Computed values

## ThAu in Cmcm
r²SCAN results
volume per atom: 26 Å³/atom

## LaYRu₄ in P-3m1
GGA-PBE results
volume per atom: 18 Å³/atom

## MgAl₂Te₄ in R-3m
vdW-DF3-opt2 results
volume per atom: 31 Å³/atom

## ThRu₂Be₃ in P6/mmm
r²SCAN results
volume per atom: 14 Å³/atom

## Na₃TlI₄ in Cmmm
r2SCAN+rVV10 results
volume per atom: 35 Å³/atom

## Ga2SbAs in I-42d
r2SCAN+rVV10 results
volume per atom: 25 Å³/atom

## BaAu in Pm-3m
GGA-PBE results
volume per atom: 32 Å³/atom
expt.: BaAu (Pnma): volume = 32.83 Å³/atom (diffraction)

## BaIrB₂ in Amm2
r²SCAN results
volume per atom: 19 Å³/atom

## LaPdGeSi2 in I4mm
r²SCAN results
volume per atom: 19 Å³/atom

## ordered Hg₀.₅Zn₀.₅O in P6₃/mmc
r2SCAN+rVV10 results
volume per atom: 13 Å³/atom

## Rb6K2Nb2O9 in P-1
LDA results
volume per atom: 20 Å³/atom

## KPb2F5 in Imm2
r²SCAN results
volume per atom: 20 Å³/atom

## Na₃BaLaO₄ in P2₁/m
r²SCAN results
volume per atom: 17 Å³/atom

## ThSnS4 in I41/a
r2SCAN+rVV10 results
volume per atom: 24 Å³/atom

## TiNb₃S₆ in P6₃22
LDA results
volume per atom: 17 Å³/atom

## Th₂ZrRh₃Sn₃ in Amm2
GGA-PBEsol results
volume per atom: 21 Å³/atom

## LiBaAs in P-6m2
r2SCAN+rVV10 results
volume per atom: 27 Å³/atom

## SrBNCl2 in R3m
r2SCAN+rVV10 results
volume per atom: 22 Å³/atom

## BaAg2ZrTe4 in I-42m
r²SCAN results
volume per atom: 35 Å³/atom

## ZrPtGe in Pnma
r²SCAN results
volume per atom: 17 Å³/atom
expt.: volume = 16.91 Å³/atom (295 K, diffraction)

## ordered WSe₁.₅S₀.₅ in P2₁/m
r2SCAN+rVV10 results
volume per atom: 20 Å³/atom

## MoTeO6 in R-3
r2SCAN+U results
volume per atom: 12 Å³/atom

## 3R-AgScO₂
r2SCAN+rVV10 results
volume per atom: 14 Å³/atom

## SmRu₂CP in Cmcm
r²SCAN results
volume per atom: 15 Å³/atom